Simulation summary

Q: What does DFT (PBEsol) give for IrRu7 [Fm-3m]?
A: The electronic density of states near the Fermi level (within about 0.2 eV) is 0.966 states/eV per atom.

Task: estimate the r2SCAN+D3(BJ) result for TiNBr [R-3m] (fixed ZrNBr cell).
Answer: average distance from each atom to its closest neighbor 2.202 Å and average of the 4 shortest interatomic distances from the Ti site 2.074 Å

Task: estimate the PET-MAD-S 1.6 (machine-learned potential) result for AgZn5 [I4/mcm].
Answer: atomic volume 16.2 Å³ per atom

Q: What does HSE03 give for Ti3ZrNb2GeSi2 [Amm2]?
A: The electronic density of states near the Fermi level (within about 0.2 eV) is 0.279 states/eV per atom.

Task: estimate the optB86b-vdW result for NiAg2CuIn2 [P3m1].
Answer: calculated bandgap 0.00 eV

Q: What does HSE06 hybrid DFT give for In6Al3GaP10 [Pm] (-3% biaxial strain in the (100) plane)?
A: The calculated direct gap E_g,dir is 1.852 eV, the reciprocal of the direction-averaged inverse hole effective mass is 0.272 m0, the strain-induced change in total energy is 21.57 meV/atom and the mean biaxial stress (tension positive) is -5.054 GPa.

Task: estimate the DFT (PBEsol) result for Zr2Ag [I4/mmm].
Answer: atomic volume 20.5 Å³ per atom
Experiment gives it a volume of 21.08 Å³/atom (diffraction).

Task: estimate the r2SCAN meta-GGA result for Sn4SiCGe4 [P1] (at 4 GPa).
Answer: longest C–neighbour distance in the first coordination sphere 1.875 Å and volumetric strain -4.900 %

Q: What does AM05 give for Ga5Al3AsSb7 [Pmm2]?
A: The calculated direct gap E_g,dir is 0.306 eV.

Task: estimate the vdW-DF-C09 result for Hf5ZrAlAs2 [Amm2].
Answer: electronic density of states near the Fermi level (within about 0.2 eV) 0.277 states/eV per atom

Q: What does HSE06 hybrid DFT give for SnGeSSe [Pm] (applied [100]–[001] shear of +2.25%)?
A: The calculated bandgap is 0.66 eV.

Task: estimate the r2SCAN meta-GGA result for Nb3ZrSi2Sn2 [P-6m2] (remark: doubtful).
Answer: electronic density of states near the Fermi level (within about 0.4 eV) 0.479 states/eV per atom